Crystal	Symmetry	Case	Theory	Result	measured
monoclinic ordered Sc₀.₅In₀.₅N	C2/m, No. 12	shear strain of +0.75% between the [001] and [010] directions	DFT-PBEsol	energy relative to the unstrained cell 0.231 meV/atom; shear stress 0.859 GPa	-
orthorhombic Sr₃Mn₂SbO₈	Pmm2, No. 25	-	DFT (r2SCAN)	largest spin moment on one atom 3.420 μB	-
rhombohedral CdMnTi₂O₆	R3, No. 146	-	MACE-MPA-0 (machine-learned potential)	volume 11.8 Å³ per atom	-
monoclinic GeC₃O₈	C2, No. 5	+4.5% isotropic strain within the (001) plane	DFT-PBEsol	volume 9.4 Å³ per atom	-
orthorhombic NaLiCr₂F₈	Immm, No. 71	+0.8% isotropic strain within the (100) plane	DFT-PBEsol	volume 12.0 Å³ per atom	-
trigonal WVSeTe₃	P3m1, No. 156	-	DFT-PBE	largest spin moment on one atom 1.277 μB	-
tetragonal ScPtSn₂	P4/mmm, No. 123	cell parameters taken from LuPtSn₂	WC	density of states within about 0.2 eV of the Fermi level 0.519 states/eV per atom	-
rhombohedral In₃Ga₃WO₁₂	R3, No. 146	-	PET-MAD-S 1.6+D3(BJ) (machine-learned potential)	lowest optical phonon at the zone centre (negative if imaginary) 82.36 cm⁻¹	-
BaMnO3	R3m	+4.5% biaxial strain in the (0001) plane, other dimensions held	DFT-PBEsol	largest spin moment on one atom 2.602 μB; energy relative to the unstrained cell 40.03 meV/atom; mean in-plane stress, positive in tension 10.55 GPa	unstrained BaMnO3 (P63/mmc): ordered moment 1.31 μB (for Mn, 1.7 K, neutron powder diffraction)
HfVS₄	-	sheet, uniaxial ΔL/L0 = -0.8% along the in-plane direction orthogonal to a shortest lattice vector	DFT (LDA)	density of states within about 0.2 eV of the Fermi level 0.563 states/eV per atom; spin polarisation near the Fermi level 48.19 %; largest spin moment on one atom 0.737 μB	-
orthorhombic Pb₂HfTiO₆	Amm2, No. 38	-	DFT-PBE	formation energy -2.38 eV per atom	-
In₅GaSe₆	-	sheet	r2SCAN+rVV10	calculated band gap 2.10 eV	-
rhombohedral In₂Al₃P₂As₃	R3m, No. 160	-0.5% isotropic strain within the (112̄0) plane	DFT-PBEsol	hole mass (harmonic mean over directions) 0.224 m_e; energy relative to the unstrained cell 0.531 meV/atom; mean in-plane stress, positive in tension -0.696 GPa	-
ZrMoTe₄	-	sheet	hybrid DFT (HSE06)	calculated band gap 0.00 eV	-
monoclinic MnNiPO₅	C2/c, No. 15	-	PBE+U	lattice constant a 7.869 Å; lattice constant b 7.515 Å; lattice constant c 7.066 Å; β of the conventional cell 120.5 °	-
ordered TiS₁.₅Se₀.₅	-	sheet	DFT-PBEsol	density of states within about 0.2 eV of the Fermi level 0.188 states/eV per atom	-